First-principles data

SrCaHf2O6 (strontium calcium hafnium oxide) (space group P4/mmm); MACE-MPA-0 (machine-learned potential); mean atomic volume: 14 Å³ per atom
Mg7Li intermetallic (space group P-6m2), -1% biaxial strain in the (0001) plane; MEAM (force field); mean atomic volume: 22 Å³ per atom
CdZnSnO4 (cadmium zinc tin oxide) (space group Pmma), +3% uniaxial strain along [001]; DFT (PBEsol); longest Sn–X distance (X = first-shell neighbor): 2.142 Å; mean lateral strain ε_lat: -1.025 %
copper tungstate (CuWO4) (space group P-1), +1% uniaxial strain along [010], other dimensions held; DFT (PBE) (remark: doubtful); magnetic moment per atom: 0.2 μB per atom
Ni3Si (space group Pm-3m); DFT (PBE) (remark: doubtful); electronic density of states near the Fermi level (within about 0.2 eV): 0.473 states/eV per atom
LaTiFe4Si4 (lanthanum titanium iron silicide) (space group C2/m); DFT (PBE); electronic density of states near the Fermi level (within about 0.2 eV): 0.934 states/eV per atom; spin polarization near the Fermi level: -15.14 %
delta-tungsten mononitride, +1% uniaxial strain along [1-100]; DFT (PBEsol); mean lateral strain ε_lat: -0.244 %
HfZrS2Se2 (space group P1), P1 order with 67% unlike pairs; r2SCAN meta-GGA; E_rel (reference: C2 ordering, 67% unlike pairs): 0.244 meV atom⁻¹
ZrTi4N5 (space group Immm), at 6 GPa; DFT (PBEsol); mean atomic volume: 10 Å³ per atom
chalcopyrite zinc germanium phosphide (space group I-42d); r2SCAN meta-GGA; CBM effective mass: 0.36 m_e
tetragonal tin monoxide; r²SCAN+D3(BJ); mean atomic volume: 17 Å³ per atom [measured: volume 18.13 Å³/atom (296 K, diffraction)]
ordered Sb2Se0.5Te2.5 (space group R-3m); PET-OMat-S+D3(BJ) (machine-learned potential); lowest Γ-point phonon frequency excluding acoustic modes (imaginary reported as negative): 22.39 cm⁻¹